Calculated properties

At the HSE level, calcium hexafluorosilicate (space group R-3) shows an energy of formation of -3.67 eV/atom. In experiments on CaSiF6 (tetragonal), the formation enthalpy is -2824 kJ/mol, or -3.659 eV/atom (298.15 K).
At the r²SCAN+rVV10 level, SrInF5 (space group C2/c) shows a density of 5.62 g/cm³, an energy above competing phases of -7 meV/atom and a cohesive energy of 4.80 eV/atom.
At the r²SCAN+rVV10 level, Ba2GeP2 (space group P2_1/c) shows a density of 4.62 g/cm³, an energy above competing phases of -33 meV/atom and a cohesive energy of 4.19 eV/atom.
According to r²SCAN, AgCuSe2(102) (space group P4_2/ncm) (remark: may be polar) has a surface energy of 0.23 J/m2.
According to PET-MAD, on structures that it relaxed and DFT didn't, the (131) surface of MnNi5 (space group Cmmm) (remark: on (131), with the saddle 0.27 eV below the gas) has a barrier to splitting gaseous CO by a learned potential, which relaxed the structures of 0.00 eV.
At the r²SCAN level, the (11-1) surface of wolframite-type MgMoO4 (space group P2/c) shows a surface energy of 0.75 J/m2.
At the r²SCAN level, Zr6Si2O15 (space group Cm) shows a density of 5.45 g/cm³, an energy above competing phases of 118 meV/atom and a cohesive energy of 7.16 eV/atom.
According to a hydrogen-like model (on r²SCAN's band mass), sodium at an interstitial site in ZnIn2SnSb4 (space group I-42m) (remark: a hydrogen-like estimate) has a defect's donor level, below the conduction-band bottom of 0.00 eV and a defect's deepest level, from the nearer band edge of 0.00 eV.
According to r²SCAN, a neutral tin vacancy in Ca2Pd2Sn (space group C2/c) (in the tin-rich limit) has a defect formation energy of 2.49 eV.
According to r²SCAN, Mn5Rh6Ga (space group Cmmm) has a largest atomic moment of 3.93 μB, a magnetisation of 0.00 T, a size of the spin polarisation at Fermi level of 0.00 % and a lead of parallel spins over the best other order of -26 meV per magnetic atom.
According to the study of adsorption in HSE06+D4 (starting from r²SCAN's structures), La2ReO5(101) (space group I4/m) has an adsorption energy of H by HSE06+D4 of -0.285 eV.
At the r²SCAN level, Ho4CdS2 (space group Cmcm) shows a volume of 24.3 Å³/atom.
At the r²SCAN level, Ta5Ga3(100) (space group I4/mcm) shows a work function of 3.68 eV.
At the r²SCAN+U level, Sr16Cu7MnO28 (space group P1) shows an energy of formation of -2.29 eV/atom.
According to r²SCAN with the RPA's correction, a neutral oxygen vacancy in Ti5O2 (space group C2/c) has an energy of a vacancy of the most electronegative element with the RPA's correction of 5.56 eV.
At the r²SCAN+D4 level, TaRhTe4 (space group Pmn2_1) shows a net moment of 0.00 μB/atom.
At the r²SCAN level, a neutral Si vacancy in BaMg2Si2O7 (space group C2/c) shows a change of the net moment by a vacancy of 0.00 μB.
According to r²SCAN, AuPS (space group Pnma) has an energy of formation of -0.07 eV/atom.
At the r²SCAN level, Al53SbN54 (space group R3) shows a net moment of 0.00 μB/atom.
At the RPBE level, Fe2CoB2(201) (space group P4/mbm) (remark: on (201), S next to Co and Fe, H to Fe, at a higher saddle than the lowest, with the bond at 1.56 Å) shows a transition-state energy for splitting H2S in RPBE of 0.07 eV.
At the r²SCAN+U level, Li12Fe3Sn(HPO4)4(PO4)4 (space group P-1) (remark: the magnetic order is undecided) shows a largest atomic moment of 3.52 μB, a magnetisation of 0.08 T and a lead of parallel spins over the best other order of 0.0 meV per magnetic atom.
At the r²SCAN+U level, orthorhombic GdVO3 shows a bulk modulus of 194 GPa.
According to r²SCAN, the (101) surface of FeAl (space group P4/mmm) has an adsorption energy of O by r2SCAN of -1.175 eV.
According to HSE, Mn3CrSe6 (space group R-3) has a calculated band gap of 0.00 eV.
According to r²SCAN, Cu2As (space group P4/nmm) has a shear modulus of 33 GPa and a Young's modulus of 91 GPa.
At the an optimally tuned hybrid with spin-orbit coupling level, ZnC4O4N6H10Cl2 (space group P2_1/c) shows a calculated band gap of 8.65 eV.
At the r²SCAN level, Bi2Mg4O9 (space group P-3c1) shows an energy of formation of -2.04 eV/atom.
According to DD-RSH-CAM with spin-orbit coupling, YIn3S6 (space group P21/m) has a calculated excess of the least direct gap over the band gap by DD-RSH-CAM of 0.19 eV.
According to HSE, Ag2HgGeSe3S (space group Cm) has a calculated least direct gap of 0.83 eV and a calculated band gap with spin-orbit coupling of 0.79 eV.
At the the study of adsorption in the RPA (on RPBE's orbitals and structures) level, MgRh2Ir(101) (space group Imm2) shows an energy of CO on one atom less that at its best other site, in the RPA of -0.14 eV.
At the r²SCAN+rVV10 level, Cu2BeGeTe4 (space group I-42m) (remark: without spin-orbit coupling) shows a calculated band gap of 0.00 eV.
According to an estimate of Ce³⁺'s light (PBEsol ΔSCF and a learned potential's force constants), calcium ferrite-type CaAl2O4 has an estimated Stokes shift of Ce³⁺ of 0.34 eV and an estimated width of each of Ce³⁺'s two emission bands at 300 K of 239 meV.